Within HSEsol+SOC, Ir2Si in Pnma is found to have a calculated E_g of 0.00 eV.

the InAl4PSb4 (100) surface in I-4 (t_film = 9.6 Å) was studied in r²SCAN, where its calculated E_g equals 0.65 eV.

La6AuAg2 in P-3m1 was studied in PBEsol, where its calculated E_g equals 0.00 eV.

Fe2Co5Pd5 in C2/m was studied in HSE06, where its calculated E_g equals 0.00 eV.

Within HSE06, Cu2CdGeSe2Te2 in P1 is found to have a calculated E_g of 0.85 eV.

Within PBEsol, the Ca2MgSbBi (100) surface in Cmc2_1 (t_film = 9.4 Å) is found to have a calculated E_g of 0.32 eV.

Within LDA, the (001) surface of In2Se in Cmcm (6.0 Å film) is found to have a calculated E_g of 0.00 eV.

Within TM, hexagonal ZnTe in P6_3mc is found to have a calculated E_g of 1.54 eV. Measurements on ZnTe (P63mc) find a band gap of 2.3 eV (nanostructure, micro-photoluminescence of single nanowires at room temperature).

Within PBEsol, the K2LiScCl6 (100) surface in I4/m (t_film = 3.4 Å) is found to have a calculated E_g of 2.31 eV.

Within MS-PBEl, the RuCo2Ni3Al6 (100) surface in P2/m (t_film = 18.1 Å) is found to have a calculated E_g of 0.00 eV.

MgInAl in P4/nmm was studied in HSE12s, where its calculated E_g equals 0.00 eV.

CoNiZnGe in F-43m was studied in HSE06, where its calculated E_g equals 0.00 eV.

Within HISS, the (010) surface of SrTeO4 in P2/c (6.0 Å film) is found to have a calculated E_g of 4.86 eV.

Within r²SCAN, the Sc4InGeC2 (11-20) surface in P-6m2 (t_film = 4.9 Å) is found to have a calculated E_g of 0.00 eV.

A (001) film of Pd2AuCu2 (about 9 Å thick ({110} on the underlying tetragonal axes), with Zn for the outermost Pd) was studied in HSE06, where its calculated E_g equals 0.00 eV.

the Sn2Ge3S2Se3 (010) surface in Cm (t_film = 5.9 Å) was studied in HSEsol, where its calculated E_g equals 0.88 eV.

Within HSE06, the EuNiSi2 (001) surface in Cmcm (t_film = 4.0 Å) (remark: not the ground state) is found to have a calculated E_g of 0.00 eV.

the Ru2IrCo (11-20) surface in P-6m2 (t_film = 6.7 Å) was studied in PBEsol, where its calculated E_g equals 0.00 eV.

the Mg2Rh2Al (100) surface in P4/mbm (t_film = 9.4 Å) was studied in HSE06, where its calculated E_g equals 0.00 eV.

Within MGGAC, RbCdGeAs2 in P-1 is found to have a calculated E_g of 1.49 eV.

Sc2CF2 in R-3m was studied in LDA, where its calculated E_g equals 0.92 eV.

Within PBEsol, the YCo4Sn2Ge4 (001) surface in I-42m (t_film = 8.3 Å) is found to have a calculated E_g of 0.00 eV.

Within vdW-DF3-opt2, the LiGeBiTe3 (11-20) surface in P3m1 (t_film = 6.4 Å) is found to have a calculated E_g of 0.64 eV.

Within HSE06, the L21 MnPd2Sn (110) surface (t_film = 6.7 Å) is found to have a calculated E_g of 0.00 eV.

Within r²SCAN, Zr3TiNi4In2Sb2 in C2 is found to have a calculated E_g of 0.56 eV.

Co2HfSiGe in Cmcm was studied in HSE06, where its calculated E_g equals 0.00 eV.

the Ba2LaRh (101) surface in P4/nmm (t_film = 4.0 Å) was studied in r²SCAN, where its calculated E_g equals 0.00 eV.

ordered SnS0.5Se1.5 in Cm was studied in HSE06+D3, where its calculated E_g equals 1.54 eV.

The (110) surface of Rb2RhCo2S4 in Fmmm (9.8 Å film) was studied in HISS, where its calculated E_g equals 1.71 eV.

Within HSE06, the Ca4Ir (001) surface in I4_1/amd (t_film = 8.1 Å) is found to have a calculated E_g of 0.00 eV.

the Zr2ZnIn (100) surface in I4/mmm (t_film = 10.8 Å) was studied in HSE06, where its calculated E_g equals 0.00 eV.

the MgZrRuRh (110) surface in F-43m (t_film = 8.9 Å) was studied in HSE06, where its calculated E_g equals 0.00 eV.